First-principles data

PbGeS₂Se₂, ultrathin sheet
functional: DFT (LDA)
vacuum work function: 6.11 eV

calcite-type magnesium carbonate
functional: r2SCAN+rVV10
theoretical band gap: 5.81 eV

ScBN₂ (C2/m)
functional: rVV10
⟨dNN⟩ (Sc site, 3-fold coordination): 2.252 angstrom

GaInSc₂O₆ (R3), biaxially strained by +1% in the (0001) plane
functional: DFT (PBEsol)
V/N: 11.5 A^3/atom

IrFeCoSi (F-43m)
functional: WC
density of electronic states g(E) within roughly 0.2 eV on either side of the Fermi level: 1.086 states/eV per atom
avg. Fermi velocity vF: 2.428 10⁵ m/s
spin polarization around the Fermi energy: -60.94 %
maximum spin magnetic moment on a single atom: 2.628 μB

Nb5P6 (P63/mcm), +1.5% biaxial strain in the (0001) plane
functional: DFT (PBEsol)
V/N: 16.7 A^3/atom

Cd2SiO4 (I4/mmm)
functional: DFT (PBE)
V/N: 10.9 A^3/atom

CuPbO₂ (P4/nmm), biaxially strained by -1.6% in the (001) plane
functional: DFT (LDA)
density of electronic states g(E) within roughly 0.2 eV on either side of the Fermi level: 0.262 states/eV per atom
strain energy: 6.491 meV/atom
mean in-plane stress (negative in compression): -4.619 GPa

Gd3In2Cu5Se8 (Cm)
functional: PBE+U
maximum spin magnetic moment on a single atom: 6.870 μB

AuLi₂Ge (F4̄3m), +1.6% [001] uniaxial strain
functional: DFT (PBE)
V/N: 15.4 A^3/atom
experiment: unstrained AuLi2Ge (F-43m): volume 14.68 Å³/atom (diffraction)

half-Heusler CuCdSb
functional: DFT (r2SCAN)
theoretical band gap: 0.00 eV

LaLuO₃ (lanthanum lutetium oxide) (P3m1), biaxially strained by -1% in the (0001) plane
functional: DFT (PBEsol)
strain energy: 2.648 meV/atom
mean in-plane stress (negative in compression): -2.820 GPa

Ga₂PAs (P3m1)
functional: DFT (PBE)
lattice parameter along the a axis: 3.964 angstrom
cell length c: 6.536 angstrom
density ρ: 4.580 g/cc
average nearest-neighbour interatomic distance: 2.414 angstrom

CsRbFe4As4 (Cmmm)
functional: DFT (PBE)
theoretical band gap: 0.00 eV

Nb₂CN (P4/mmm), biaxially strained by +1% in the (001) plane
functional: PET-OMAD-S (machine-learned potential)
strain energy: 4.413 meV/atom
mean in-plane stress (negative in compression): 6.253 GPa

V₂S₅ (vanadium pentasulfide) (Cmmm), at 1.5 GPa
functional: DFT (PBE)
density of electronic states g(E) within roughly 0.2 eV on either side of the Fermi level: 0.517 states/eV per atom
spin polarization around the Fermi energy: 16.31 %
maximum spin magnetic moment on a single atom: 0.599 μB